Compound, Space group, System, Theory, Theoretical band-gap energy [eV], experiment
Ba1 Zn1, "Pm-3m, No. 221", "(110)-oriented surface, 22.6 Å thick layer", r²SCAN, 0.0, -
NpCl3, P63/m, -, HSEsol, 2.9, -
F8 Ge2 Sn1, "C2/m, No. 12", "free-standing 2D crystal, 1L", vdW-DF3-opt2, 3.5, -
MgInBi, F-43m, "(110) surface, 9.9 Å film", HSEsol, 0.0, -
Mg1 Se2 Zn1, "Pmc21, No. 26", "(010)-oriented surface, 21.3 Å thick layer", HSE, 3.0, -
Ag1 Mg6 Rh1, "I4/mmm, No. 139", "(100)-oriented surface, 6.8 Å thick layer", sX-LDA, 0.0, -
N2 O1 Ta1 Y1, "Pmc21, No. 26", "(010)-oriented surface, 6.1 Å thick layer", vdW-DF3-opt2, 1.6, "bulk N2 O1 Ta1 Y1 (alloy, Pnma): band gap 2.1 eV (diffuse reflectance)"
Cl1 H1 Ni1 O1, "P63mc, No. 186", "(11-20)-oriented surface, 5.0 Å thick layer", HSE, 3.7, -